{"compound": "NbW3", "space_group": "#65", "system": "(001) plane strained biaxially by +3%", "method": "PBEsol", "calculated electronic band gap [eV]": 0.00}
{"compound": "δ2-MoN", "method": "r2SCAN", "V/N [Å³ per atom]": 10.0, "observed": "MoN (P63mc): volume 10.01 Å³/atom (diffraction)"}
{"compound": "Hf2TiO6", "space_group": "#164", "method": "r2SCAN", "V/N [Å³ per atom]": 10.3}
{"compound": "Eu2GaAl2Ge4", "space_group": "#64", "method": "PBE+U", "formation energy per atom [eV/atom]": -0.36}
{"compound": "thortveitite-type In2Si2O7", "system": "(001) plane strained biaxially by -1%", "method": "mBJ", "remark": "doubtful", "reciprocal of the direction-averaged inverse hole effective mass [mₑ]": 2.774}
{"compound": "ZnGePAs", "space_group": "#24", "system": "under uniaxial strain of -1% in the [010] direction", "method": "HSE06@PBE", "calculated minimum vertical band gap [eV]": 1.303}
{"compound": "CuPt-ordered InGaP2", "space_group": "R3m", "system": "+0.5% uniaxial strain along [0001]", "method": "PBEsol", "min. optical phonon freq. at Γ (imag. as negative) [cm⁻¹]": 62.95}
{"compound": "PdPtSi2", "space_group": "#11", "method": "PBE", "formation energy per atom [eV/atom]": -0.61}
{"compound": "PtNi3", "space_group": "#12", "system": "under uniaxial strain of -1% in the [010] direction", "method": "PBE", "longest Ni–X distance (X = first-shell neighbor) [Å]": 2.800, "mean ε_trans [%]": 0.350}
{"compound": "ScAs", "space_group": "#225", "system": "lattice parameters set to YAs values", "method": "PBE", "Poisson's ratio νH in the Hill approximation": 0.159, "polycrystalline longitudinal sound velocity [km/s]": 4.538, "polycrystalline shear wave velocity [km/s]": 2.889, "Debye temperature (elastic) [K]": 324.2}
{"compound": "LiLu4AlTe8", "space_group": "#216", "method": "revTPSS", "calculated electronic band gap [eV]": 0.00}
{"compound": "Ba3HfTi2O9", "space_group": "#35", "method": "SevenNet-0+D3(BJ) (machine-learned potential)", "remark": "without LO-TO splitting", "top zone-centre optical mode [cm⁻¹]": 743}